Mg2LuTaO6 in No. 146 / DFT (PBEsol) / average volume per atom: 11.4 Å³ per atom
SbGaO2Se in No. 99, biaxial ε_∥ = +1.5%, (001) plane / PBEsol+D3(BJ) / average volume per atom: 16.4 Å³ per atom
Co2Mn3 in C2/m / DFT (PBEsol) (remark: not the ground state; doubtful) / average volume per atom: 10.2 Å³ per atom
LiSr4TaNb2O12 in I4/mmm / r2SCAN meta-GGA / average volume per atom: 13.0 Å³ per atom
Rb3NbO4 in No. 121, biaxial ε_∥ = +3%, (100) plane / r2SCAN meta-GGA / average volume per atom: 24.9 Å³ per atom
ZrCuGe in I4/mmm / r2SCAN meta-GGA / average volume per atom: 16.3 Å³ per atom
Sr4CuAg3Zn2 in Cm, +1% biaxial strain in the (001) plane / PET-OMat-S (machine-learned potential) / average volume per atom: 28.0 Å³ per atom
hexagonal WO3 in P6/mmm, +1% biaxial strain in the (11-20) plane / DFT (PBEsol) / average volume per atom: 15.3 Å³ per atom [experiment: unstrained WO3 (P6/mmm): volume 14.99 Å³/atom (diffraction)]